First-principles data

formula	space group	case	theory	remark	result	observed
WMoS2Te2	Pm	-	PET-OMat-S (machine-learned potential)	doubtful: it includes the strain energy of another functional's geometry	formation energy -0.4 eV/atom	-
wurtzite CdS	P63mc	(10-10) surface, 7.1 Å film	PBEsol	-	electron affinity 4.3 eV	CdS (P63mc): electron affinity = 4.8 eV (single crystal, photoemission)